DFT results

ordered Mg0.5Zn0.5Se (P3m1, trigonal), +1.5% strain applied along the [0001] axis by GGA-PBEsol => atomic volume 24 Å^3/atom
AgCuZnSnSe4 (C2, monoclinic), ordered I-4 structure by GGA-PBEsol => atomic volume 24 Å^3/atom
MoSi2-type Ti2Pd, +1.5% strain applied along the [001] axis by GGA-PBEsol => atomic volume 16 Å^3/atom [measured: unstrained Ti2Pd (I4/mmm): volume = 16.00 Å³/atom (diffraction)]
Li2SOH2 (Pm, monoclinic) by BEEF-vdW => atomic volume 12 Å^3/atom
BaScIrO6 (P312) by BEEF-vdW => atomic volume 16 Å^3/atom
C7H7NO2S4 (P21/c, monoclinic), at p = 2 GPa by r2SCAN+D3(BJ) => atomic volume 11 Å^3/atom [measured: C7H7NO2S4 (P21/c) at ambient pressure: volume = 11.97 Å³/atom (100 K, diffraction)]
Ca2In (Cmcm), at 4.5 GPa by HSE06 (remark: doubtful: the cell's symmetry or starting geometry may have kept it from a lower structure) => atomic volume 29 Å^3/atom [measured: Ca2In (Pnma) at ambient pressure: volume = 32.53 Å³/atom (diffraction)]
Ca4AgGeN2 (Amm2, orthorhombic) by MACE-MPA-0 (machine-learned potential) => atomic volume 20 Å^3/atom
InSiO3 (P-31m, trigonal), -2% strain applied along the [1-100] axis by PET-OMAD-S (machine-learned potential) => atomic volume 13 Å^3/atom
Y2NiAl4Ge2 (I4/mmm), -3.6% biaxial strain in the (110) plane by r²SCAN => atomic volume 17 Å^3/atom
Ba2CdBi2 (Cmc21) by r²SCAN => atomic volume 40 Å^3/atom
CoPt5 (P4/mmm, tetragonal) by GGA-PBEsol => atomic volume 14 Å^3/atom
Y2Cr2C3 (C2/m), +2% biaxial strain in the (001) plane by MS-B86bl => atomic volume 14 Å^3/atom
W2Ru3Ni (Cm, monoclinic), +1.2% (100) biaxial strain by PET-MAD-S 1.6 (machine-learned potential) => atomic volume 14 Å^3/atom
ordered In0.5Ga0.5P0.5Sb0.5 (P3m1, trigonal) by r²SCAN => atomic volume 27 Å^3/atom
CoNiAl2 (Pmma) by EAM (force field) => atomic volume 11 Å^3/atom
C20H14N2 (P-1), at 1 GPa by PET-OMat-S+D3(BJ) (machine-learned potential) (remark: doubtful: it relaxed to a cell whose proportions differ from the given one's by over 8%) => atomic volume 9 Å^3/atom [measured: C20H14N2 (P-1) at ambient pressure: volume = 9.23 Å³/atom (293 K, diffraction)]
Pb4HgS3Se2 (I4mm, tetragonal) by GGA-PBEsol => atomic volume 26 Å^3/atom
CaBiSe2Br (C2/m, monoclinic), +0.75% (001) biaxial strain by MACE-MPA-0+D3(BJ) (machine-learned potential) => atomic volume 30 Å^3/atom
ordered Zn0.6Hg0.4S0.8Te0.2 (Imm2, orthorhombic), -0.8% (001) biaxial strain by GGA-PBEsol => atomic volume 23 Å^3/atom
BaCdBiH (P4/nmm) by B3PW91 => atomic volume 27 Å^3/atom
TiAlO3 (R-3) by r²SCAN => atomic volume 10 Å^3/atom
Mo2Co5NiAl4 (I4/mmm, tetragonal) by HSE06 => atomic volume 12 Å^3/atom
In4N2AsSb (P-4m2, tetragonal), +1% strain applied along the [100] axis by PET-OMat-S (machine-learned potential) => atomic volume 24 Å^3/atom
Cs2NbVS4 (P-6m2, hexagonal) by SevenNet-0 (machine-learned potential) => atomic volume 23 Å^3/atom
CuTa2Sb3 (P-4m2, tetragonal) by SOGGA => atomic volume 19 Å^3/atom
Hf3NbN (Pm-3m, cubic) by WC => atomic volume 17 Å^3/atom
ordered Zn0.5Hg0.5S0.25Se0.75 (P3m1, trigonal), +2.4% (0001) biaxial strain by HSE06 => atomic volume 26 Å^3/atom
C20H10N2 (P-1), at 1.5 GPa by PBEsol+D3 => atomic volume 9 Å^3/atom [measured: C20H10N2 (P-1) at ambient pressure: volume = 10.24 Å³/atom (100 K, diffraction)]
neptunium(III) fluoride (P63/m, hexagonal) by HISS => atomic volume 16 Å^3/atom
BiTlSeTe (P-6m2, hexagonal) by PET-OMat-S (machine-learned potential) => atomic volume 34 Å^3/atom
YRu3Si2 (P6/mmm), +1% biaxial strain in the (10-10) plane by GGA-PBEsol => atomic volume 16 Å^3/atom